Computed values

Ba2LaRuSe6 (space group R-3), under an applied pressure of 1.5 GPa by PBEsol (remark: doubtful: differences from other cells or methods may come from unequal k-meshes, smearings or other settings) -> maximum spin magnetic moment on a single atom 1.188 Bohr magnetons
LaLuTaNbO8 (space group P2), (010)-plane biaxial strain: -2% by r²SCAN -> atomic volume 12.6 Å3/atom
In2AlP2As (space group P3m1) by PBE+D4 -> elastic modulus C13 37.77 GPa, elastic modulus C33 130.7 GPa, elastic modulus C44 29.10 GPa
HfZr3CN3 (space group R3m), +1.5% strain applied along the [1-100] axis by PET-OMat-S (machine-learned potential) -> atomic volume 12.4 Å3/atom
ZrMo2O8, 2D sheet, ε_biax = +1% in plane by r²SCAN -> strain energy per atom 1.003 meV per atom, mean normal membrane stress (tension positive) 0.829 N/m
RbAg4In6 (space group P-6m2), under an applied pressure of 4 GPa by r²SCAN -> calculated VBM–CBM gap 0.00 eV
HfAlC2 (space group R-3m), (0001)-plane biaxial strain: -1% by optB88-vdW -> mean density of states in a window of roughly ±0.2 eV centred on E_F 0.542 states/eV per atom, average v_F 4.526 10⁵ m/s
HfSiC2 (space group R3m) by PET-OMAD-S (machine-learned potential) -> atomic volume 13.0 Å3/atom
TaW4 (space group C2/m) by PET-OMat-S (machine-learned potential) -> bulk modulus K 273 GPa
Ta2NbN3 (space group Imm2), ordering with Imm2 symmetry, 42% of pairs unlike by PBE -> atomic volume 10.9 Å3/atom
SnSe (space group Cmcm), -1.5% uniaxial strain along [100], other dimensions held by rVV10 -> frequency of the lowest Γ-point optical mode (negative values denote imaginary frequencies) -53.93 cm^-1
ordered Mg0.5Zn0.5O (space group R3m), ε_biax = -2.25% in the (10-10) plane, all other strains zero by PBEsol (remark: doubtful) -> hole conductivity effective mass (directional harmonic mean) 0.739 m₀
Sr3ZrRuO7 (space group I4mm) by HSE06 -> maximum spin magnetic moment on a single atom 1.217 Bohr magnetons
B2 ScRu, +3% uniaxial deformation along [110], cell otherwise fixed by PBEsol -> average nearest-neighbour interatomic distance 2.744 Å, d_min(Ru–first shell) 2.744 Å, d_max from Ru to its first coordination shell 2.800 Å
NiPtF6 (space group R-3) by LDA -> a 4.767 Å, c 13.45 Å, theoretical density 6.920 g/cm³, average nearest-neighbour interatomic distance 1.928 Å, d_min(Ni–first shell) 1.925 Å, d_max from Ni to its first coordination shell 1.925 Å; vs experiment: a = 4.93, c = 13.68 Å (diffraction), density 6.35 g/cm³ (LiSbF6 type, powder)
ordered W0.25Mo0.75S2 (space group Imm2) by optB88-vdW -> atomic volume 18.5 Å3/atom